Calculated properties

r2SCAN+rVV10 gives CaLa6Se8 [Fm-3m, #225] a ΔEf of -2.29 eV/atom.
r2SCAN predicts that PdCu6Zn2 [Immm, #71] has a ΔEf of -0.09 eV/atom.
r2SCAN gives ScNiCu [Cmcm, #63] a ΔEf of -0.35 eV/atom.
r2SCAN predicts that TlPuHF6 [P1, #1] has a ΔEf of -2.92 eV/atom.
r2SCAN predicts that Pb2HfO6 [P42/mnm] has a ΔEf of -1.87 eV/atom.
r2SCAN gives YPa4S5 [I4/m] a ΔEf of -1.83 eV/atom.
r2SCAN+rVV10 gives Rb2Bi2S3F2 [C2/m, #12] a ΔEf of -1.57 eV/atom.
r2SCAN gives Ni6Cu2Al [P4_2/mnm, #136] a ΔEf of -0.13 eV/atom.
r2SCAN predicts that HfPdZn [P-62m] has a ΔEf of -0.57 eV/atom.
Experimentally, LaAl3 (P63/mmc) has a formation enthalpy of -176 kJ/mol (powder, direct calorimetry). r2SCAN gives LaAl3 (lanthanum trialuminide) [Cmcm, #63] a ΔEf of -0.47 eV/atom.
r2SCAN predicts that TiNbPdAu [P4mm, #99] has a ΔEf of -0.40 eV/atom.
r2SCAN predicts that Rh2Zn [Cm, #8] has a ΔEf of -0.21 eV/atom.
r2SCAN+U+rVV10 predicts that RbHgMnCl5 [C2/c] has a ΔEf of -1.44 eV/atom.
r2SCAN gives L12 NpGa3 a ΔEf of -0.43 eV/atom.
r2SCAN predicts that HfRhAl2 [Cmcm, #63] has a ΔEf of -0.80 eV/atom.
r2SCAN gives Ce2O(CN2)2 [C2/c, #15] a ΔEf of -1.42 eV/atom.